First-principles data

Crystal	Symmetry	System	Method	Remark	Result	lab value
hafnium tantalum carbide (HfTa5C6)	P-3m1, no. 164	-	r2SCAN meta-GGA	-	ρab (phonon-limited, 300 K) 24.68 μΩ-cm; c-axis electron-phonon resistivity at room temperature 29.49 μΩ-cm; λ 0.828; mean free path of electrons at room temperature 3.973 nm	-
cubic AsB	-	+2% strain along the [001] axis, no transverse cell relaxation	SCAN+rVV10	-	strain energy per atom 4.879 meV/atom; axial stress under uniaxial loading (tensile positive) 5.750 GPa	-
CSi	Cmmm, no. 65	external pressure of 9 GPa	BEEF-vdW	-	atomic volume 14 Å³/atom	CSi (24-layer polytype, R3m) at ambient pressure: volume = 10.37 Å³/atom (diffraction)
Cd2S3Te2Zn3	R3m, no. 160	-	r2SCAN meta-GGA	without LO-TO splitting	top zone-centre optical mode 328 cm^-1	-